Calculated properties

According to B3LYP, skutterudite LaRu₄Sb₁₂ has an elastic stiffness constant C33 of 189 GPa, an elastic stiffness constant C44 of 40.5 GPa and an elastic stiffness constant C66 of 40.5 GPa.
Experiment gives Be2B (Fm-3m) a formation enthalpy of -16.7 kcal/mol, or -0.241 eV/atom (298 K). At the revTPSS level, antifluorite Be₂B shows an E_f of 0.1 eV atom⁻¹.
When CuBr (F-43m) is measured, the bulk modulus is 38.7 GPa. According to PBE, zincblende CuBr has a bulk modulus B of 43 GPa.
Experiment gives BeI2 (I41/acd) a volume of 33.01 Å³/atom (diffraction). At the vdW-DF3-opt2 level, BeI2 (I41/acd) shows a mean atomic volume of 32 Å3/atom.
According to r²SCAN, Ba2B10O17 (P-1) has a length of lattice vector a of 6.732 Å, a length of lattice vector b of 9.926 Å, a lattice constant c of 10.116 Å, an α of 76.09 deg, a crystallographic angle β of 82.74 deg and a unit-cell parameter γ of 72.88 deg.
In the lab, CrBr3 (R-3) shows an optical gap of 1.48 eV (1.6 K, photoluminescence). At the r²SCANh level, CrBr3 (R-3) shows a theoretical band-gap energy of 3.0 eV.
As measured, Mn5Si3 (P63/mcm) has a volume of 12.44 Å³/atom (diffraction). According to RPBE, hexagonal Mn5Si3 (P63/mcm) has a mean atomic volume of 13 Å3/atom.
As measured, BaZnP2O7 (P-1) has a volume of 13.01 Å³/atom (diffraction). According to r²SCAN, BaZnP₂O₇ (P1̄) has a mean atomic volume of 13 Å3/atom.
At the HSE06+D3 level, thiospinel ZnCr₂S₄ (remark: D3 may have made this false; the highest of several) shows an ωLO(Γ) of 413 cm⁻¹.
Measurements on YSi (Cmcm) find a formation enthalpy of -135 kJ/mol (298 K). According to HSE06, CrB-type YSi has an E_f of -0.9 eV atom⁻¹.
According to PBE, dimorphite (As₄S₃) has a theoretical band-gap energy of 2.4 eV.
According to LDA, ZrSe₃ (P2₁/m) has an E_f of -1.1 eV atom⁻¹.